First-principles data

Within the Boltzmann equation for a metal (on r2SCAN's electron-phonon coupling, with PBEsol's spin-orbit correction), Sc4PbTe3 (I4/mmm, #139) is found to have a mean free path of electrons at 300 K in r2SCAN, with any correction for spin-orbit coupling of 5.2 nm, a phonon-limited resistivity at 300 K in r2SCAN, with any correction for spin-orbit coupling of 37.05 μΩ cm, a resistivity at 300 K of a square wire 8 nm wide in r2SCAN, with any correction for spin-orbit coupling of 49.4 μΩ cm, a Drude lifetime of the electrons at 300 K in r2SCAN, with any correction for spin-orbit coupling of 9.3 fs, a ratio of the highest to the lowest resistivity by direction of 1.07 and a phonon-limited resistivity at 300 K along the best direction of 35.43 μΩ cm.
Within DFT-r2SCAN, the (100) surface of Ca3Al2N4 (C2/c) is found to have an ionization potential of 2.11 eV.
Within DFT-r2SCAN, MgCa2BaSi2O8 (P-3, #147) is found to have a lattice thermal conductivity along a at 300 K by the Boltzmann equation in r2SCAN of 3.11 W/(m K), a lattice thermal conductivity along b at 300 K by the Boltzmann equation in r2SCAN of 3.11 W/(m K), a lattice thermal conductivity along c at 300 K by the Boltzmann equation in r2SCAN of 3.67 W/(m K), a free path beyond which half of the heat is carried at 300 K by the Boltzmann equation in r2SCAN of 10.8 nm, a mean lattice thermal conductivity with one isotope of each element at 300 K by the Boltzmann equation in r2SCAN of 3.33 W/(m K) and a share of the heat-carrying phonons' scattering that is by four-phonon collisions at 300 K by the Boltzmann equation in r2SCAN of 14.7 %.
Within r2SCAN+U, infinite-layer CuCaO2 is found to have a shear modulus of 74 GPa and a Young's modulus of 189 GPa.
half-Heusler BiPtSc was studied in DFT-r2SCAN, where its bulk modulus equals 110 GPa.
Within DFT-r2SCAN, Ga3Zr (I4/mmm, #139) is found to have a formation energy of -0.51 eV per atom.
Within BSE on r2SCAN, matlockite PbClF is found to have a linear dichroism of the F K edge of 0.26 Mb and a depth of the F K edge's first peak under the conduction band by the Bethe-Salpeter equation of -0.1 eV.
perovskite CrMn2SbO6 was studied in DFT-r2SCAN, where its volume equals 10.6 Å³ per atom. When CrMn2SbO6 (P21/c) is measured, the volume is 10.63 Å³/atom (300 K, diffraction).
AlHg2AgSe4 (I-42m, #121) was studied in an optimally tuned hybrid with spin-orbit coupling, where its computed band gap equals 1.16 eV.
Pt8Pd (I4/mmm, #139) was studied in DFT-r2SCAN, where its ratio of the second-greatest to the greatest of the three principal plasma energies equals 1, its share of sunlight that a flat surface absorbs equals 20 %, its transmittance of daylight through a film 10 nm thick equals 17 %, its plasmonic quality −ε1/ε2 at 633 nm equals 1.03, its reflectance at 633 nm equals 78 % and its contrast of the reflectance between polarisations at 633 nm equals 0 points.
Au7Ag (Fm-3m, #225) was studied in DFT-r2SCAN, where its density equals 17.65 g/cm³, its energy above competing phases equals 1 meV/atom, its cohesive energy equals 3.38 eV/atom and its states at Fermi level equals 0.26 per eV per atom.
Within r2SCAN+rVV10, the (0 0 1) surface plane of PaSb2 (P4/nmm, #129) is found to have a work function of 4.57 eV.
Within DFT-r2SCAN, the (2 1 0) surface plane of RuTa4 (I4/m, #87) is found to have a work function of 4.46 eV.
Ca4MgAl2Si3O14 (P1) was studied in DFT-r2SCAN, where its formation energy equals -3.26 eV per atom.
AgSc2Si2 (P4/mbm, #127) was studied in r2SCAN+rVV10, from the optical spectrum, where its plasma energy of the free electrons equals 3.68 eV.
Within a photodiode's simulation (drift-diffusion, with HSE06's gap and carriers and r2SCAN+rVV10's spectrum), WSeS (P-3m1) (remark: for evenly absorbed light, since the calculation absorbs none) is found to have a photodiode bandwidth of 46.66 GHz and a saturation current density of 22440.2 A/cm².
Within DFT-HSE06, Sn(SCN)2 (P-1) is found to have a least vertical distance from the electrons' band to the next, near its edge, in HSE06, up to 5 eV of 0.52 eV and a mean mass of the heavier carrier in HSE06 of 1.43 mₑ.
Within DFT-r2SCAN, NbTi4C3N2 (R-3m, #166) is found to have a resistivity at 300 K of a square wire 8 nm wide in r2SCAN, with any correction for spin-orbit coupling of 27.6 μΩ cm, a Drude lifetime of the electrons at 300 K in r2SCAN, with any correction for spin-orbit coupling of 9.6 fs, a phonon-limited resistivity at 77 K by Ziman's formula of 1.11 μΩ cm, a plasma energy in r2SCAN, with any correction for spin-orbit coupling of 5.18 eV, a rise of the phonon-limited resistivity with temperature at 300 K in r2SCAN, with any correction for spin-orbit coupling of 0.476 % per K and a ratio of the highest to the lowest resistivity by direction in r2SCAN, with any correction for spin-orbit coupling of 1.96.
Within r2SCAN+U, the (10-14) surface plane of R-phase FeBiO3 is found to have a surface energy of 1.02 J/m².
ordered GeTe0.5Se0.5 (R-3m, #166) was studied in DFT-r2SCAN, where its shear modulus equals 47 GPa and its Young's modulus equals 110 GPa.
Al4Fe3Mn (I4/mmm, #139) was studied in Meep, on r2SCAN, where its wire-grid extinction ratio at 193 nm equals 25.1 dB and its wire-grid transmittance at 193 nm equals 30 %.
Within anisotropic Eliashberg theory in PBEsol, SnAsTe3 (R3m, #160) (remark: relaxed again to a c axis 7% shorter than its try's) is found to have a superconducting temperature by anisotropic Eliashberg theory of 2.5 K.
NbGaO4 (C2/m, #12) was studied in DFT-HSE06, where its computed least direct gap equals 5.41 eV and its computed band gap with spin-orbit coupling equals 5.12 eV.
Within DFT-r2SCAN, Hf6Sn2O (P4/mnc) is found to have a bulk modulus of 135 GPa.